{"compound": "zinc-blende CdS", "space_group": "F-43m", "method": "PET-OMat-S (machine-learned potential)", "volume [Å³/atom]": 26, "measured": "volume 24.81 Å³/atom (diffraction)"}
{"compound": "MgInAlTe4", "space_group": "I-4", "method": "PBEsol+D3", "E_f [eV/atom]": -0.5}
{"compound": "Sn5Si", "space_group": "P-62m", "method": "rev-vdW-DF2", "volume [Å³/atom]": 27}
{"compound": "Ti2Ru3Sn", "space_group": "P-3m1", "method": "r²SCAN", "E_f [eV/atom]": -0.7}
{"compound": "Mg2Cd3S5", "space_group": "R-3m", "system": "under biaxial strain of -1% in the (10-10) plane", "method": "r²SCAN", "static ε_r": 21}
{"compound": "Mg3HgO4", "space_group": "Imm2", "method": "PBEsol", "isotropic aggregate V_S [km/s]": 2.056, "θ_D from the mean sound velocity [K]": 298.3}
{"compound": "Zr3Cu4Ga2", "space_group": "P-62m", "method": "PBEsol", "volume [Å³/atom]": 16}
{"compound": "Pt2CuGa", "space_group": "P4/mmm", "method": "HSE06", "E_f [eV/atom]": -0.6}